First-principles data

Within PBE, Cd4Hg4SSe4Te3 (No. 44) is found to have a V/N of 32.1 Å^3/atom. Within PBE, Mo_Nb in Co4NbTi (No. 216) (1 in 4) is found to have a lattice parameter a of 6.667 Å, an average distance from the dopant site to its 16 nearest neighbors of 2.775 Å and a volumetric strain based on volume per atom of -0.657 %. Within optB88-vdW, Pt3Hg (Pm-3m) is found to have a D(E) averaged from about 0.2 eV below to about 0.2 eV above EF of 1.006 states/eV per atom and a mean Fermi speed of 3.827 10⁵ m/s. Within PBEsol, Al3La2O12ScY2 (No. 81) is found to have a V/N of 10.9 Å^3/atom. GaS (R-3m) was studied in HSE06@PBE, where its computed bandgap energy equals 2.24 eV. As measured, GaS (3-layer polytype, R-3m) has a band gap of 2.55 eV (film, room-temperature photoluminescence). Al5As3P2(11-20) surface (No. 160) (4.0 Å film) was studied in r2SCAN, where its E_surf equals 0.72 J/m2. Within PBE+D3(BJ), Te_Se^× (site 1 of 6) in Sb4Se3Te3 (No. 6) (40-atom cell) is found to have a displacement d_max of the most displaced host atom of 0.117 Å. MgO(110) surface (12.0 Å film) was studied in MS2 (remark: doubtful: it includes the strain energy of another functional's geometry), where its E_surf equals 2.40 J/m2. In the lab, MgO (Fm-3m) shows a mean surface energy of 1 J/m² (298 K, in vacuum or inert gas). Within AM05, CdPbSe5Sn2Zn (No. 8) is found to have a conduction-band effective mass of 0.16 m0. Within PBE, Ag2GeS3(010) surface (No. 36) (10.6 Å film) is found to have a ⟨dNN⟩ of 2.314 Å, a slab thickness between the outermost nuclei of 8.690 Å and a closest atom–atom distance of 2.148 Å. Within r2SCAN, a film, in (110) orientation, of NiPd (about 8 Å thick ({100} on the underlying cubic axes), with Co for the outermost Ni) is found to have a workfunction of 4.76 eV. Within PBE+D3(BJ), Pt3Se4Te2 (No. 156) is found to have a V/N of 21.0 Å^3/atom. Within PBEsol, the (100) surface of MgTaNbO6 (P-421m) (4.7 Å film) is found to have an E_surf of 1.04 J/m2. In_Zn (next to 4 S) in Cd2S3TeZn2 (No. 156) (25% In) was studied in PBE, where its computed gap between the highest occupied and lowest unoccupied levels equals 0.000 eV. Within PBEsol, Ca_Sc in CuOScTe (No. 25) (12.5% Ca) is found to have a lattice parameter a of 3.831 Å, a b of 4.113 Å, a c lattice constant of 4.582 Å, an average distance from the dopant site to its 2 nearest neighbors of 2.203 Å and a volumetric strain based on volume per atom of 1.981 %. BiLi2NbO6(11-20) surface (No. 148) (10.3 Å film) was studied in HSE06@PBE, where its ionisation energy equals 8.37 eV.